Simulation summary

In experiments on NiAl (Pm-3m), the volume is 11.96 Å³/atom (diffraction). With optB88-vdW, we obtain for B2 NiAl (Pm$\bar{3}$m, no. 221) a volume of 12 Å³ per atom.
Calculations on MgTiAuLi (F$\bar{4}$3m, no. 216) with rVV10 yield a volume of 17 Å³ per atom.
Calculations on Pb3SnS4 (C2/m) with optPBE-vdW yield a volume of 27 Å³ per atom.
Measurements on unstrained KBiO2 (C2/c) find a volume of 18.92 Å³/atom (diffraction). Calculations on KBiO$_2$ (C2/c, no. 15) (ε$_{biax}$ = +1% in the (010) plane) with DFT-PBEsol yield a volume of 19 Å³ per atom.
With DFT-r2SCAN, we obtain for Ca$_4$Mg$_2$Te$_5$S (C2/m, no. 12) a volume of 29 Å³ per atom.
With DFT-r2SCAN, we obtain for Li3SbSe4 (I-42m) a volume of 25 Å³ per atom.
Measurements on unstrained AlN (P63mc) find a volume of 10.43 Å³/atom (diffraction). Calculations on zincblende AlN (uniaxially strained by -0.75% along [111]) with DFT-PBEsol yield a volume of 10 Å³ per atom.
Calculations on CaSb$_2$S$_4$ (R$\bar{3}$m, no. 166) with HSE06+D3(BJ) yield a volume of 23 Å³ per atom.
Calculations on Nb$_3$Al$_5$ (Cmmm, no. 65) with DFT-r2SCAN yield a volume of 16 Å³ per atom.
With PET-MAD-S 1.6 (machine-learned potential), we obtain for Mg$_6$SO$_3$Se$_2$ (P1, no. 1) (under an applied pressure of 6 GPa) a volume of 15 Å³ per atom.
Calculations on Ba$_2$MgF$_6$ (I4/mmm, no. 139) with DFT-PBEsol yield a volume of 15 Å³ per atom.
Calculations on ZnPbHg$_2$SeTe$_3$ (Pmm2, no. 25) with r2SCAN-L (remark: doubtful: it relaxed to a cell whose proportions differ from the given one's by over 8%) yield a volume of 34 Å³ per atom.
In experiments on unstrained SrO (Fm-3m), the volume is 17.19 Å³/atom (298 K, diffraction). With rev-vdW-DF2, we obtain for rocksalt SrO (uniaxially strained by -0.8% along [111]) a volume of 17 Å³ per atom.
With rVV10, we obtain for VS$_2$IBr (P$\bar{1}$, no. 2) a volume of 25 Å³ per atom.
With DFT-PBEsol, we obtain for half-Heusler TiIrAs (F$\bar{4}$3m, no. 216) a volume of 17 Å³ per atom.
With Hartree-Fock, we obtain for Cu$_2$AlGaCl$_8$ (C2, no. 5) (remark: doubtful: it relaxed to a cell whose proportions differ from the given one's by over 8%) a volume of 36 Å³ per atom.